Formula  Space group  System  Functional  Remark  Result  measured
Si3CSn2  P3m1  at 4 GPa  GGA-PBEsol  -  change in volume -6.183 %  -
high quartz (silicon dioxide)  -  +3% biaxial strain in the (0001) plane  GGA-PBEsol  -  strain normal to the (0001) plane -3.719 %  -
ZrO2  P42/nmc  +2.4% biaxial strain in the (001) plane, other dimensions held  rigid-ion Morse (force field)  doubtful  energy relative to the unstrained cell 29.20 meV/atom; mean in-plane stress, positive in tension 16.72 GPa  -
La2CoIn5Ga5  I-4m2  -  WC  -  density of states within about 0.4 eV of the Fermi level 0.394 states/eV per atom  -
Cs2TaNbO6  Fm-3m  -  GGA-PBE  -  energy of formation -2.30 eV/atom  -
α-quartz-type gallium orthoarsenate  P3121  -0.8% uniaxial strain along [11-20]  SevenNet-0 (machine-learned potential)  -  energy relative to the unstrained cell 0.124 meV/atom; uniaxial stress, positive in tension -0.340 GPa  -
tantalum monocarbide (TaC)  P63mc  -  r²SCAN  -  density of states within about 0.2 eV of the Fermi level 0.347 states/eV per atom  -
gallium(III) phosphide (GaP)  -  -  GW (G0W0 from PBE)  -  calculated smallest direct gap 2.760 eV  smallest direct gap 2.78 eV (zincblende, 300 K, at zone centre)
SnGeSe2  R3m  -  HSE06@PBE  doubtful: the step to a band edge, which was taken from another method's bands, may not hold here  calculated band gap 0.31 eV  -
CuAu-ordered GaAlN2  -  +3% biaxial strain in the (110) plane, other dimensions held  HSE  -  calculated band gap 3.61 eV  -
TiCoNiAl  P4mm  -  PET-OMat-S (machine-learned potential)  -  bulk modulus 155 GPa  -
InGa2AlO6  R3  -  HSE06@PBE  -  calculated band gap 4.37 eV  -
TlCuTiN2  P-4m2  -  PET-OMat-S (machine-learned potential)  -  volume 16.8 Å³/atom  -
TiMoCoAl  F-43m  -  PET-OMat-S (machine-learned potential)  -  volume 14.3 Å³/atom  -
WTi2VS8  Cmm2  +2.4% biaxial strain in the (001) plane  PET-MAD-S 1.6 (machine-learned potential)  -  volume 19.2 Å³/atom  -
MnSiO4  Cmmm  -0.5% biaxial strain in the (001) plane  GGA-PBE  -  lattice constant a 6.132 Å; lattice constant b 6.154 Å; lattice constant c 2.764 Å; density 4.681 g/cm³; mean distance to the nearest neighbour 1.812 Å; shortest distance from Mn to its first shell of neighbours 1.871 Å  -
anatase titania  I41/amd  -  GGA-PBE  without LO-TO splitting  top optical phonon 602 cm-1  highest zone-centre phonon 639 cm⁻¹ (anatase, powder, Raman)
YScGaN3  Imm2  -  r²SCAN  -  mean electron mass 0.39 m_e  -
Ni2CuSn  P-6m2  -  RPBE  -  energy of formation 0.12 eV/atom  -
Mn3Ni3AsP2  P-6  +2.4% biaxial strain in the (0001) plane  rev-vdW-DF2  -  net moment 0.75 μB/atom  -
TaV3O8  Cmmm  -  SevenNet-l3i5 (machine-learned potential)  -  lowest optical phonon at the zone centre (negative if imaginary) 53.32 cm⁻¹  -
calcium tin oxide (CaSnO3)  R-3  at 9 GPa  GGA-PBEsol  -  calculated smallest direct gap 3.655 eV  -
BiTiO3  Pm-3m  at 8 GPa  r²SCAN  -  lattice constant a 3.893 Å; density 8.579 g/cm³; mean distance to the nearest neighbour 2.108 Å; shortest distance from Bi to its first shell of neighbours 2.753 Å; longest distance from Bi to its first shell of neighbours 2.753 Å; change in volume -3.728 %  -
Al2PAs  Cm  +1% uniaxial strain along [100]  GFN1-xTB (tight binding)  -  volume 21.6 Å³/atom  -